Calculated properties

We ran PBE0 on Na2W2O7 in Cmce and found that its calculated band gap is 6.3 eV.

When cadmium tetraphosphide in P21/c, no. 14 is calculated with DFT-r2SCAN, the formation energy is -0.1 eV/atom.

When double perovskite strontium yttrium niobate is calculated with r2SCAN+rVV10, the formation energy is -3.4 eV/atom.

We ran HSE06+D3 on rock-salt ytterbium telluride and found that its lattice constant a is 6.242 Å. In the lab, it shows a = 6.359 Å.

When W2BiSmO9 in Pnma, no. 62 is calculated with r2SCAN0, the volume is 14 Å³/atom. Measurements on W2BiSmO9 (Pnma) find a volume of 14.09 Å³/atom (293 K, diffraction).

When zinc-blende InAs in F-43m (on the r2SCAN+rVV10 structure) is calculated with DD-RSH-CAM, the calculated least direct gap is 0.47 eV. As measured, InAs (F-43m) has a band gap of 0.36 eV (sphalerite, at Γ).

When terbium indate in P63cm, no. 185 is calculated with B3LYP (remark: 4f levels left out), the calculated band gap is 3.8 eV.

We ran PBE+D3 on Ga2SnGeS6 in Fdd2 (remark: D3 may have made this false; it relaxed far from the starting structure) and found that its lattice constant a is 7.227 Å, its lattice constant b is 45.151 Å and its lattice constant c is 11.559 Å. In experiments on Ga2SnGeS6 (Fdd2), a = 7.229, b = 45.366, c = 11.607 Å (298 K, diffraction, on the paper's own axes).

We ran B3LYP on cadmium telluromolybdate in P-421m, no. 113 (r2SCAN+rVV10 optimized structure) and found that its calculated band gap is 4.7 eV. Experimentally, it has a band gap of 3.59 eV (tetragonal).

When CdCs2Ge3Se8 in P212121, no. 19 is calculated with r2SCAN0, the formation energy is -0.8 eV/atom.

When delafossite copper gallium oxide in R-3m, no. 166 is calculated with BLYP, the volume is 12 Å³/atom. In experiments on it, the volume is 11.32 Å³/atom (diffraction).

When grossular (Al2Ca3Si3O12) is calculated with r2SCAN+rVV10, the lattice constant a is 11.816 Å. When it is measured, a = 11.85 Å (grossularite).

When potassium hydroxide in P21/c, no. 14 is calculated with B3LYP, the calculated band gap is 5.6 eV.

When Ti4AlN3 MAX phase is calculated with LAK (remark: without LO-TO splitting), the highest zone-center phonon frequency is 602 cm-1. In the lab, Ti4AlN3 (P63/mmc) shows a highest zone-centre phonon of 596 cm⁻¹ (highest Raman-active mode, E1g, Raman spectroscopy).

We ran AM05 on RhCeAs in Pnma, no. 62 and found that its lattice constant a is 7.100 Å, its lattice constant b is 4.333 Å and its lattice constant c is 7.356 Å. In experiments on RhCeAs (Pnma), a = 7.535, b = 4.308, c = 7.365 Å (on the paper's own axes).

We ran r2SCANh on Cr5TlSe8 in C2/m, no. 12 and found that its lattice constant a is 18.944 Å, its lattice constant b is 3.667 Å, its lattice constant c is 9.104 Å and its cell angle β is 105.37 degrees. When it is measured, a = 18.699, b = 3.594, c = 8.942 Å (diffraction, on the paper's own axes).